How well do first-principles methods describe C6H14Cl2MnN2O4 (P21)?

Volume. Calculations give 9.89 Å³/atom with r2SCAN+rVV10. In the lab it is 10.40 Å³/atom (293 K, diffraction).